Cr3GeN (P-421m): theory against experiment

Lattice constant a. Experiment gives 5.375 Å (tetragonal, X-ray diffraction). Calculations give 5.294 Å with DFT (PBE).

Lattice constant c. In the lab it is 4.012 Å (diffraction). Calculations give 3.994 Å with DFT (PBE).

Volume. Experiment gives 11.59 Å³/atom (diffraction). Calculations give 12.57 Å³/atom with r2SCAN meta-GGA, 12.41 Å³/atom with r2SCAN+rVV10, 11.2 Å³/atom with DFT (PBE), 10.94 Å³/atom with PET-MAD-S 1.6 (machine-learned potential) and 10.81 Å³/atom with DFT (PBEsol).